DFT results

Task: estimate the optPBE-vdW result for the (11-20) surface of indium aluminum arsenide (In3AlAs4) [P3m1] (6.3 Å slab).
Answer: ionization potential 5.4 eV

Task: estimate the DFT-PBEsol result for a neutral missing O atom (site 5 of 5) in NiCa2Te4O10Cl2 [P-1] (38 atoms per supercell, pure elements as reference).
Answer: formation energy 3.3 eV

Q: What does r²SCAN+SOC give for B substituting for N in Nb2CN [Cmc21] (1 in 8) (remark: doubtful: it includes the strain energy of another functional's geometry)?
A: The substitution energy is 3.7 eV.

Task: estimate the hybrid DFT (HSE06) result for Al-site Ga in silver zinc aluminum selenide (AgZn2AlSe4) [I-42m] (substituted fraction x = 1/5).
Answer: cell length a 5.842 Å, length of lattice vector c 11.25 Å, avg. dopant–NN distance (4 neighbors) 2.418 Å and relative change in volume per atom 0.120 %

Task: estimate the PBE0-1/3 result for Cl-site Te (site 1 of 3) in tungsten chloride (WCl4) [C2/m] (substituted fraction x = 1/24) (remark: doubtful).
Answer: theoretical largest spacing between adjacent energy levels near the Fermi level 2.202 eV

Task: estimate the optB88-vdW result for TiTa2V3C3 [P3m1].
Answer: near-Fermi-level density of states (DOS, window half-width ≈ 0.4 eV) 0.647 states/eV per atom

Task: estimate the PBEsol+DMFT result for Ruddlesden–Popper Ru2Sr3O7 [Ccce].
Answer: largest screened d-shell local moment in the paramagnetic phase 1.250 Bohr magnetons and highest instantaneous on-site magnetic moment of the d electrons 1.867 Bohr magnetons

Task: estimate the DFT (r2SCAN) result for a neutral O vacancy (next to 1 Si and 2 Sn) in HfSn2SiO8 [Immm] (24-atom cell, from the pure elements).
Answer: formation energy 3.9 eV

Task: estimate the HSE06+D3(BJ) result for W2Se3Te [P2/m].
Answer: conduction-band effective mass 0.46 m₀

Q: What does DFT (LDA) give for a sheet of Sn3Se4 [R-3m] (1 layer)?
A: The work function φ is 5.2 eV.

As measured, FeB4 (Pnnm) has a band gap of 0 eV (a metal, no gap).
Q: What does r²SCAN+SOC give for FeB4 [Pnnm]?
A: The theoretical E_gap is 0.0 eV.

Task: estimate the BEEF-vdW result for Mo-site Re in V-W-Mo compound V3W3Mo [P-1] (substituted fraction x = 1/4).
Answer: near-Fermi-level density of states (DOS, window half-width ≈ 0.4 eV) 0.714 states/eV per atom

Q: What does DFT (r2SCAN) give for the (100) surface of Ir3Ni [I4/mmm] (5.6 Å film)?
A: The work function φ is 5.4 eV.

Q: What does hybrid DFT (HSE06) give for a neutral In vacancy in CaIn2Ga2 [I4/mmm] (25-atom cell)?
A: The near-Fermi-level density of states (DOS, window half-width ≈ 0.4 eV) is 0.271 states/eV per atom.

Q: What does HLE17 give for the (010) surface of lanthanum cobalt carbide (LaCoC2) [Cc] (13.5 Å slab)?
A: The conduction band minimum below the vacuum level is 3.1 eV.

Task: estimate the SevenNet-0 (machine-learned potential) result for a neutral Cd-on-Zn antisite (site 3 of 3) in cadmium mercury zinc sulfide (Cd3HgZn3S7) [R3m] (42 atoms per supercell, pure elements as reference).
Answer: formation energy 0.2 eV

Q: What does DFT (r2SCAN) give for Y substituting for La in MgLa2 [I4/mmm] (1 in 18)?
A: The cell length a is 4.005 Å, the length of lattice vector c is 12.39 Å, the avg. dopant–NN distance (14 neighbors) is 3.734 Å and the relative change in volume per atom is -0.639 %.

Q: What does DFT (r2SCAN) give for Sr2AuAsO6 [C2/m]?
A: The enthalpy of formation is -1.9 eV atom⁻¹.

Task: estimate the DFT-PBEsol result for a neutral In-on-Sn antisite in Ag-In-Sn compound AgInSn [P2/m] (periodic cell with 24 atoms).
Answer: near-Fermi-level density of states (DOS, window half-width ≈ 0.4 eV) 0.363 states/eV per atom

Task: estimate the DFT-PBEsol result for Au-site Li in Ni-Au-Sn compound Ni2AuSn4 [R-3m] (substituted fraction x = 1/4).
Answer: near-Fermi-level density of states (DOS, window half-width ≈ 0.4 eV) 0.376 states/eV per atom

In the lab, LiCrP2O7 (P21) shows a = 4.787, b = 8.005, c = 6.909 Å (single crystal, 296 K, single-crystal X-ray diffraction, on the paper's own axes).
Task: estimate the DFT (r2SCAN) result for LiCrP2O7 [P21].
Answer: cell length a 4.790 Å, cell parameter along the b axis 8.002 Å and length of lattice vector c 6.937 Å

Task: estimate the DFT (r2SCAN) result for Ir-site Pd in Sc-Ir-In compound Sc4Ir2In [R-3m] (substituted fraction x = 1/8).
Answer: substitution energy 0.5 eV

Q: What does DFT (r2SCAN) give for the (110) surface of neptunium selenide (NpSe) [Fm-3m] (10.1 Å slab) (remark: doubtful: the cell isn't fully relaxed)?
A: The total magnetic moment per atom is 2.3 μ_B/atom.

Task: estimate the r²SCAN+D3(BJ) result for a two-dimensional structure of zirconium tantalum tin selenide (ZrTaSnSe6) [Cm] (2-layer).
Answer: cleavage energy E_cl 0.4 J/m^2